Calculated properties

According to r2SCAN+U, VBaSi₂O₇ [I4/m] has a theoretical least direct gap of 2.53 eV.

At the r²SCAN level, caesium tetrafluoroberyllate (Cs₂BeF₄) [P2₁/c] shows a theoretical least direct gap of 7.30 eV.

According to r2SCAN+rVV10, MnMoSe4 [Cm] has a theoretical least direct gap of 0.10 eV.

At the r²SCAN level, BaBiBS4 [C2/m] shows a theoretical least direct gap of 2.46 eV and a theoretical band gap with spin-orbit coupling of 2.03 eV. In the lab, it shows a band gap of 2.34 eV (experimental value quoted from Geng et al.).

According to r²SCAN, Bi4FeS7 [C2/m] has a theoretical least direct gap of 0.95 eV and a theoretical band gap with spin-orbit coupling of 0.00 eV.

At the r²SCAN level, foordite tin niobate shows a theoretical least direct gap of 2.04 eV and a theoretical band gap with spin-orbit coupling of 1.93 eV. In the lab, SnNb2O6 (C2/c) shows an optical gap of 2.3 eV (powder, diffuse reflectance).

At the r²SCAN level, B1 scandium(III) nitride shows a theoretical least direct gap of 1.29 eV. Experimentally, ScN (Fm-3m) has a smallest direct gap of 2.1 eV (rock-salt).

At the r²SCAN level, tetragonal tungstic oxide [P4/ncc] shows a theoretical least direct gap of 1.53 eV and a theoretical band gap with spin-orbit coupling of 1.49 eV. When WO3 (P21/c) is measured, the smallest direct gap is 3.5 eV (direct optical gap, photoelectrochemical). When WO3 (phase not stated) is measured, the band gap is 2.8 eV (indirect, approximate).

At the r2SCAN+rVV10 level, Cd₃MgTe₄ [P-43m] shows a theoretical least direct gap of 1.63 eV and a theoretical band gap with spin-orbit coupling of 1.37 eV.

According to r2SCAN+rVV10, KAl₂(PO₄)₂(OH)·4H₂O [Pba2] has a theoretical least direct gap of 5.62 eV.

According to HSE, a randomly substituted solid solution of Ag₃As₀.₅P₀.₅O₄ [P-43n] (remark: The cell didn't keep the structure that is given, since the atoms of one kind of site moved 0.28 Å together, so its values are those of a distorted form) has a theoretical least direct gap of 1.87 eV.

According to r2SCAN+rVV10, ZnCdSe₂ [I-42d] has a theoretical least direct gap of 1.36 eV. As measured, ZnCdSe2 (alloy, F-43m) has a band gap of 2.1 eV (experimental value quoted from Adachi's 2009 compilation).

According to r2SCAN+U, Cr₂Sr₃O₈ [C2] has a theoretical least direct gap of 0.56 eV.

According to r2SCAN+rVV10, ScHBrCl [P6₃mc] has a theoretical least direct gap of 3.20 eV.

At the r2SCAN+rVV10 level, InTeO₃Br [P2₁/c] shows a theoretical least direct gap of 3.46 eV and a theoretical band gap with spin-orbit coupling of 3.35 eV.

At the r2SCAN+rVV10 level, MnSbS₂Cl [Pnma] shows a theoretical least direct gap of 1.93 eV and a theoretical band gap with spin-orbit coupling of 1.72 eV.

According to r²SCAN, Gd4Hf3O12 [P-1] has a theoretical least direct gap of 4.80 eV and a theoretical band gap with spin-orbit coupling of 4.74 eV.

At the r²SCAN level, Ga₄SrO₇ [C2/c] shows a theoretical least direct gap of 3.21 eV.

At the r2SCAN+U+rVV10 level, HfCoCl₆ [C2/c] shows a theoretical least direct gap of 3.34 eV and a theoretical band gap with spin-orbit coupling of 3.29 eV.

At the r2SCAN+rVV10 level, NaAsBr4 [C2/c] shows a theoretical least direct gap of 3.01 eV.

At the r²SCAN level, Ta₇GdO₁₉ [P-6c2] shows a theoretical least direct gap of 3.74 eV and a theoretical band gap with spin-orbit coupling of 3.59 eV.

At the r²SCAN level, Sr₂BaO₃ [Immm] shows a theoretical least direct gap of 2.97 eV.

At the r2SCAN+rVV10 level, Cu2TiF8 [C2/m] shows a theoretical least direct gap of 1.74 eV.

At the r²SCAN level, CuLiCO₃ [P2₁/c] shows a theoretical least direct gap of 2.42 eV.